{"compound": "AlB2-type ErSi2", "method": "MS2", "volume [Å³/atom]": 18.0}
{"compound": "C-type Lu2O3", "method": "HSE06+D3", "volume [Å³/atom]": 13.7, "measured": "volume = 14.04 Å³/atom (diffraction)"}
{"compound": "CrCl3", "space_group": "C2/m", "method": "HSEsol", "volume [Å³/atom]": 23.8, "measured": "CrCl3 (P3212): volume = 22.60 Å³/atom (diffraction)"}
{"compound": "Heusler Rh2MnGe", "space_group": "Fm-3m", "method": "vdW-DF2", "volume [Å³/atom]": 15.2}
{"compound": "tetragonal LaC2", "method": "B3LYP", "volume [Å³/atom]": 17.6, "measured": "volume = 16.95 Å³/atom (diffraction)"}
{"compound": "Ca3Cr2Si3O12 garnet", "method": "r2SCAN+D3", "volume [Å³/atom]": 10.7, "measured": "volume = 10.79 Å³/atom (diffraction)"}
{"compound": "Pd(IO3)2", "space_group": "Pbca", "method": "PBE0", "volume [Å³/atom]": 16.2, "measured": "volume = 14.76 Å³/atom (293 K, diffraction)"}
{"compound": "rock-salt ZrC", "space_group": "Fm-3m", "method": "rev-vdW-DF2", "volume [Å³/atom]": 12.9, "measured": "volume = 12.98 Å³/atom (298 K, diffraction)"}
{"compound": "NaCl-type RbI", "method": "optB86b-vdW", "volume [Å³/atom]": 48.7, "measured": "volume = 49.47 Å³/atom (diffraction)"}
{"compound": "perovskite RbCoF3", "method": "revPBE+D3", "volume [Å³/atom]": 14.7}
{"compound": "Heusler Ni2VSn", "space_group": "Fm-3m", "method": "r2SCAN+D3", "volume [Å³/atom]": 13.4, "measured": "volume = 13.74 Å³/atom (diffraction)"}
{"compound": "orthorhombic ZnAs", "method": "optB88-vdW", "volume [Å³/atom]": 20.1, "measured": "volume = 19.46 Å³/atom (100 K, diffraction)"}
{"compound": "ZB InP", "method": "PBEsol, at 300 K with vibrations, on the crystal relaxed again in that", "volume [Å³/atom]": 25.5, "measured": "volume = 25.03 Å³/atom (diffraction)"}
{"compound": "Mn15Si26", "space_group": "I-42d", "method": "revPBE", "volume [Å³/atom]": 12.1, "measured": "volume = 12.18 Å³/atom (diffraction)"}
{"compound": "α-Rh2O3", "method": "optB86b-vdW", "volume [Å³/atom]": 10.6}
{"compound": "Pb2(VO)3(SeO3)5", "space_group": "Pnma", "method": "DFT (PBE)", "volume [Å³/atom]": 15.7, "measured": "volume = 14.74 Å³/atom (293 K, diffraction)"}
{"compound": "B2 HoRh", "method": "optB88-vdW", "volume [Å³/atom]": 19.6, "measured": "volume = 19.44 Å³/atom (diffraction)"}
{"compound": "γ-CuTi-type TiAg", "method": "HSE06 hybrid DFT", "volume [Å³/atom]": 17.3, "measured": "TiAg (P4/mmm): volume = 17.17 Å³/atom (diffraction)"}
{"compound": "K4Si23 clathrate", "method": "optB86b-vdW", "volume [Å³/atom]": 20.2, "measured": "volume = 20.24 Å³/atom (diffraction)"}
{"compound": "RbCuZrSe3", "space_group": "Cmcm", "method": "B3LYP", "volume [Å³/atom]": 27.2}
{"compound": "Mg2GeSe4", "space_group": "Pnma", "method": "LAK", "volume [Å³/atom]": 24.5}
{"compound": "alpha-CsCl", "space_group": "Pm-3m", "method": "BEEF-vdW", "volume [Å³/atom]": 39.1, "measured": "volume = 35.04 Å³/atom (diffraction)"}
{"compound": "RbAuI3", "space_group": "C2/m", "method": "r2SCAN0", "volume [Å³/atom]": 42.8, "measured": "volume = 40.85 Å³/atom (295 K, diffraction)"}
{"compound": "Ca10Ge16B6O51", "space_group": "Pba2", "method": "vdW-DF-cx", "volume [Å³/atom]": 11.4}
{"compound": "LaAu2Ge2", "space_group": "I4/mmm", "method": "DFT (PBEsol)", "volume [Å³/atom]": 20.4}
{"compound": "K2Mo3O10", "space_group": "C2/c", "method": "PBE+U", "volume [Å³/atom]": 17.8, "measured": "volume = 16.02 Å³/atom (diffraction)"}
{"compound": "CaCu5-type LaNi5", "space_group": "P6/mmm", "method": "r2SCAN+D3", "volume [Å³/atom]": 13.8, "measured": "volume = 14.42 Å³/atom (diffraction)"}
{"compound": "NbSe3", "space_group": "P21/m", "method": "r2SCAN+rVV10", "volume [Å³/atom]": 21.8, "measured": "volume = 21.24 Å³/atom (diffraction)"}
{"compound": "BaGd2CuO5", "space_group": "Pnma", "method": "revPBE+D3", "volume [Å³/atom]": 14.1, "measured": "volume = 14.16 Å³/atom (diffraction)"}
{"compound": "SbO2", "space_group": "Pna21", "method": "rev-vdW-DF2", "volume [Å³/atom]": 13.3, "measured": "volume = 12.90 Å³/atom (diffraction)"}
{"compound": "orthorhombic BeSiN2", "method": "DFT-LDA", "volume [Å³/atom]": 8.1, "measured": "volume = 8.36 Å³/atom (diffraction)"}
{"compound": "orthorhombic NdFeO3", "method": "PBE0", "volume [Å³/atom]": 11.8, "measured": "volume = 11.82 Å³/atom (293 K, diffraction)"}